DFT results

Compound & Symmetry & System & experiment & Functional & Remark & Result \\
\hline
BaSrFeBiO6 & F-43m & - & - & r2SCAN & not the ground state & computed band gap 0.00 eV \\
Lu2FeCo3 & P63/mmc & - & - & PBE & - & volume 14.9 Å³ per atom \\
InGaAl2Se6 & R3 & under +2.25% shear between [0001] and [1-100] & - & PBEsol & doubtful: the gap is so narrow that the bands may be inverted & mean electron effective mass 0.05 electron masses \\
InVP2Br2 & Pm & - & - & PBE+D3(BJ) & - & computed band gap 0.18 eV \\
6H-SiC & P63mc & +1% uniaxial strain along [11-20] & unstrained SiC (6H, P63mc): electron mass = 0.61 m_e & GFN1-xTB (tight binding) & - & mean electron effective mass 0.61 electron masses \\
HfSSe & P3m1 & +2% [11-20] uniaxial strain & - & PBE+D3(BJ) & - & mean transverse strain -0.369 % \\
HfTaNbZrO8 & Cmm2 & - & - & PET-OMat-S (machine-learned potential) & without LO-TO splitting & highest zone-center phonon frequency 664 cm⁻¹ \\
LaMnSi2 & Cmcm & -2% biaxial strain in the (010) plane & - & PBE & - & computed band gap 0.00 eV \\
Ba3Al2Si2 & Immm & +3% biaxial strain in the (100) plane, other dimensions held & - & r2SCAN & - & mean distance to the nearest neighbour 3.004 Å; shortest distance from Ba to its first shell of neighbours 3.565 Å; longest distance from Ba to its first shell of neighbours 3.839 Å \\
Al4Zr2C5 & R-3m & +1.5% biaxial strain in the (0001) plane & - & TPSS & - & density of states within about 0.4 eV of the Fermi level 0.170 states/eV per atom \\
VRhAl & P-62m & - & - & PBE & - & formation energy -0.52 eV per atom \\
hexagonal ferrous selenide & P63/mmc & biaxially strained by +1.5% in the (0001) plane, cell otherwise fixed & - & LDA & - & density of states within about 0.2 eV of the Fermi level 1.194 states/eV per atom; mean Fermi velocity 2.850 10⁵ m/s; spin polarisation near the Fermi level -44.65 %; largest spin moment on one atom 2.200 μB \\
NbAs2 & I4/mmm & - & NbAs2 (monoclinic, C2/m): density = 7.41 g/cm³ & PBEsol & - & lattice constant a 3.398 Å; lattice constant c 8.472 Å; density 8.240 g/cm³; mean distance to the nearest neighbour 2.751 Å \\
indium(III) fluoride & Pm-3m & biaxially strained by -3.6% in the (001) plane, cell otherwise fixed & - & r2SCAN & - & mean electron effective mass 0.45 electron masses \\
rock-salt aluminum arsenide & - & - & AlAs (zinc blende, F-43m): highest zone-centre phonon = 363 cm⁻¹ (Raman) & rSCAN & without LO-TO splitting & highest zone-center phonon frequency 173 cm⁻¹ \\
Ga4TeSe2S & P3m1 & - & - & PBEsol+D3 & - & hole mass (harmonic mean over directions) 0.224 m_e \\
Al2PSb & P3m1 & - & - & optB88-vdW & without LO-TO splitting & highest zone-center phonon frequency 403 cm⁻¹ \\
Ga2PSb & P-4m2 & +1.5% biaxial strain in the (001) plane, other dimensions held & - & PET-MAD-S 1.6 (machine-learned potential) & - & energy relative to the unstrained cell 4.584 meV/atom; mean in-plane stress, positive in tension 1.949 GPa \\
Ag3Co & Imm2 & - & - & PBEsol & - & density of states within about 0.2 eV of the Fermi level 1.021 states/eV per atom; mean Fermi velocity 2.631 10⁵ m/s; spin polarisation near the Fermi level -69.59 %; largest spin moment on one atom 1.671 μB \\
GaAlAsSb & R3m & +4.5% shear strain between [1-100] and [11-20] & - & GW (G0W0@PBE) & doubtful: the step to a band edge, which was taken from another method's bands, may not hold here & computed band gap 0.82 eV \\
MgZn4S5 & R3m & - & - & PBE & - & volume 20.8 Å³ per atom \\
In6TeS5 & - & nanosheet, uniaxially strained by +1.5% along a shortest lattice vector, transverse dimensions unchanged & - & HSE06@PBE & - & computed band gap 2.54 eV \\
Sr2FeO3F & P4/nmm & -0.5% biaxial strain in the (001) plane & - & r2SCAN & doubtful & density of states within about 0.4 eV of the Fermi level 0.127 states/eV per atom; spin polarisation near the Fermi level -47.92 % \\
cubic magnesium phosphide & - & - & formation enthalpy = -464 kJ/mol (298 K) & MACE-MPA-0 (machine-learned potential) & - & formation energy -0.68 eV per atom \\